First-principles data

crystal & symmetry & system & measured & method & remark & result \\
\hline
Cd2LaTaN4 & I-4m2 & at 12 GPa & - & TPSS & - & volume 13.3 Å^3/atom \\
Ba2Cr2O7Si & P21 & - & - & DFT (r2SCAN) & - & largest single-site spin moment (m_max) 2.940 μ_B \\
orthorhombic tridymite (SiO2) & C2221 & - & volume 15.08 Å³/atom (diffraction) & Vashishta (force field) & - & volume 14.4 Å^3/atom \\
AlN & - & (0001) in-plane biaxial strain of +3.6% & unstrained AlN (P63mc): band gap 6.28 eV & DFT (PBEsol) & - & calculated smallest direct gap 3.378 eV \\
CuF4Sc & R-3m & - & - & SevenNet-l3i5 (machine-learned potential) & - & volume 12.1 Å^3/atom \\
MoSe2 & - & two-dimensional (2D) nanosheet & - & revPBE & - & E_vac − E_VBM 5.36 eV \\
rutile O2V & P42/mnm & - & - & DFT (PBE) & - & N(E) within ~0.2 eV of EF 0.514 states/eV per atom; spin polarisation near the Fermi level 96.51 %; largest single-site spin moment (m_max) 1.051 μ_B \\
BaO6SrTi2 & Cm & - & - & DFT (r2SCAN) & - & shortest O–neighbor distance in the first coordination shell 1.879 angstrom; d_max from O to its first coordination shell 2.109 angstrom \\
AgAl10CuNb2Ta2 & I4/mmm & - & - & PET-MAD-S 1.6 (machine-learned potential) & - & volume 15.8 Å^3/atom \\
MnFePd3Co3 & P2/m & +1.5% biaxial strain in the (010) plane & - & DFT (PBEsol) & - & d_max from Fe to its first coordination shell 2.665 angstrom; perpendicular strain ε⊥ along the (010) normal -1.980 % \\
Pb4SSe2Te & C2/m & - & - & hybrid DFT (HSE06) & - & calculated smallest direct gap 0.835 eV \\
S3SnZn2 & I4/mmm & - & - & DFT (PBE) & - & volume 19.5 Å^3/atom \\
As2GaIn2Sb & P-3m1 & biaxially strained by -2.4% in the (0001) plane, cell otherwise fixed & - & DFT (r2SCAN) & - & calculated energy band gap 0.00 eV \\
C6Ta5Ti & Pmmm & - & - & rev-vdW-DF2 & - & N(E) within ~0.4 eV of EF 0.315 states/eV per atom \\
rock-salt CTa & - & +1.5% [001] uniaxial strain & - & PET-MAD-S 1.6 (machine-learned potential) & - & lowest optical-branch frequency at the BZ center (negative for an imaginary mode) 464.8 cm⁻¹ \\
rhombohedral BaO3Ti & R3m & - & - & rigid-ion Morse (force field) & doubtful & lowest optical-branch frequency at the BZ center (negative for an imaginary mode) 191.6 cm⁻¹ \\